When Ag6Cr2MnF18 (P-3m1) is calculated with PBE+U, the lattice constant a is 9.854 Å and the lattice constant c is 4.796 Å.
We ran PBE+D3(BJ) on MgSn3O4 (Pmm2) (at 4.5 GPa) and found that its lattice constant a is 3.728 Å, its lattice constant b is 7.645 Å, its lattice constant c is 4.355 Å, its density is 5.946 g/cm³, its mean distance to the nearest neighbour is 2.096 Å and its mean distance from the Mg site to its 4 nearest neighbours is 1.992 Å.
When ScYAl2O6 (P4/mmm) (at 20 GPa) is calculated with GGA-PBEsol, the lattice constant a is 3.551 Å, the lattice constant c is 7.097 Å, the density is 5.267 g/cm³, the mean distance to the nearest neighbour is 1.915 Å and the mean distance from the Sc site to its 12 nearest neighbours is 2.496 Å.
We ran GGA-PBE on CdZn3O4 (Amm2) and found that its lattice constant a is 3.346 Å, its lattice constant b is 6.748 Å, its lattice constant c is 9.554 Å, its density is 5.735 g/cm³, its mean distance to the nearest neighbour is 2.026 Å and its shortest distance from Zn to its first shell of neighbours is 1.974 Å.
When Li2TaVO6 (R3) is calculated with GGA-PBE, the lattice constant a is 5.105 Å, the lattice constant c is 13.70 Å, the density is 5.506 g/cm³, the mean distance to the nearest neighbour is 1.865 Å, the shortest distance from Ta to its first shell of neighbours is 1.880 Å and the longest distance from Ta to its first shell of neighbours is 1.880 Å.
We ran rev-vdW-DF2 on Ge2SbS2I3 (Cmcm) (at 2 GPa) and found that its lattice constant a is 4.088 Å, its lattice constant b is 13.28 Å, its lattice constant c is 15.49 Å, its density is 5.623 g/cm³, its mean distance to the nearest neighbour is 2.738 Å and its shortest distance from I to its first shell of neighbours is 2.996 Å.
We ran GGA-PBEsol on Mg3CdS4 (P-43m) (-1.5% biaxial strain in the (111) plane) and found that its lattice constant a is 5.660 Å, its density is 2.873 g/cm³, its mean distance to the nearest neighbour is 2.439 Å, its shortest distance from Mg to its first shell of neighbours is 2.428 Å, its longest distance from Mg to its first shell of neighbours is 2.441 Å and its strain normal to the (111) plane is 1.290 %.
When CdZn2SSe2 (Cm) is calculated with GGA-PBE, the lattice constant a is 13.57 Å, the lattice constant b is 4.065 Å, the lattice constant c is 5.797 Å, the density is 4.966 g/cm³, the mean distance to the nearest neighbour is 2.440 Å and the β of the conventional cell is 115.0 °.
We ran GGA-PBE on CdZnTe2 (P3m1) and found that its lattice constant a is 4.510 Å, its lattice constant c is 7.457 Å, its density is 5.475 g/cm³ and its mean distance to the nearest neighbour is 2.729 Å.
We ran PBE+D3(BJ) on ε-InSe (P-6m2) (+3% biaxial strain in the (0001) plane) and found that its lattice constant a is 4.146 Å, its lattice constant c is 16.13 Å, its density is 5.361 g/cm³, its mean distance to the nearest neighbour is 2.683 Å, its shortest distance from Se to its first shell of neighbours is 2.683 Å and its longest distance from Se to its first shell of neighbours is 2.683 Å. As measured, unstrained InSe (P-6m2) has a = 4.005, c = 16.64 Å (X-ray diffraction). As measured, unstrained InSe (phase not stated) has a density of 5.55 g/cm³.
We ran LDA on Zr2Fe3Ge (P63/mmc) and found that its lattice constant a is 4.913 Å, its lattice constant c is 7.905 Å, its density is 8.494 g/cm³, its mean distance to the nearest neighbour is 2.537 Å, its shortest distance from Ge to its first shell of neighbours is 2.468 Å and its longest distance from Ge to its first shell of neighbours is 2.468 Å. When Zr2Fe3Ge (P63/mmc) is measured, a = 5.02, c = 8.169 Å (MgZn2 type).
When Hf2Zr3Se10 (C2/m) is calculated with GGA-PBE, the lattice constant a is 12.64 Å, the lattice constant b is 5.003 Å, the lattice constant c is 12.01 Å, the density is 7.052 g/cm³, the mean distance to the nearest neighbour is 2.689 Å and the β of the conventional cell is 118.3 °.